Simulation summary

Calculations on ordered LiIn0.5Ga0.5Te2 (#82) with PET-OMat-S (machine-learned potential) yield a ΔEf of -0.6 eV/atom.
Calculations on Ti2PdNiZn2In2 (P-4m2) with vdW-DF-cx yield a volume per atom of 16 A^3/atom.
Calculations on AgKO4Zn3 (#8) (under biaxial strain of +1.6% in the (010) plane) with DD-r2SCANH yield a theoretical Eg^dir of 2.366 eV.
Calculations on CsCl-type RuV with OFR2 yield a ΔEf of -0.2 eV/atom.
With PBEsol, we obtain for C4HfScTi2 (#10) a volume per atom of 11 A^3/atom.
With optB86b-vdW, we obtain for Au4Y (#139) (remark: doubtful: it includes the strain energy of another functional's geometry) a ΔEf of -0.5 eV/atom.
With LDA, we obtain for CdO3Sr2 (#139) (P = 4 GPa) a volume per atom of 15 A^3/atom.
With r2SCAN, we obtain for CsBeAs (P-6m2) a theoretical Eg^dir of 1.343 eV.
With r2SCAN, we obtain for Hg3Zn5S7Se (P3m1) a lowest optical phonon frequency at Γ (imaginary shown as negative) of 16.39 cm^-1, a lattice thermal conductivity perpendicular to the c axis at room temperature of 1.615 W m⁻¹ K⁻¹, a κph ∥ c at room temperature of 0.456 W m⁻¹ K⁻¹ and a κl,avg (300 K, no isotope scattering) of 1.255 W m⁻¹ K⁻¹.
Experiment gives HgTe (F-43m) a thermal conductivity of 2 W/(m K) (298 K, undoped). Calculations on mercuric telluride (#216) with PBEsol yield a directionally averaged lattice thermal conductivity κL at room temperature of 2.275 W m⁻¹ K⁻¹ and a κl,avg (300 K, no isotope scattering) of 2.285 W m⁻¹ K⁻¹.
In the lab, LaNbO4 (C2/c) shows an optical gap of 4.35 eV (from a fit that allows for excitons, at an unstated temperature, by diffuse reflectance, on a powder). Calculations on lanthanum orthoniobate (#13) with M06-SX yield a theoretical Eg of 5.6 eV.
With r2SCAN, we obtain for Mo7Nb (#123) (remark: without LO-TO splitting) a top zone-centre optical mode of 271 cm^-1.
Calculations on BeCa2N2 (#139) with DSH+SOC yield a theoretical Eg of 2.5 eV.
Calculations on ordered TlGaS0.5Te1.5 (#156) with HSE06+D3(BJ) yield a theoretical Eg^dir of 0.275 eV.
Calculations on Co5Ta3 (#65) with SevenNet-0 (machine-learned potential) (remark: doubtful: it relaxed to a cell whose proportions differ from the given one's by over 8%) yield a ΔEf of -0.2 eV/atom.
Calculations on arsenic sulfoiodide (#12) with vdW-DF3-opt2 yield a lowest optical phonon frequency at Γ (imaginary shown as negative) of -36.09 cm^-1.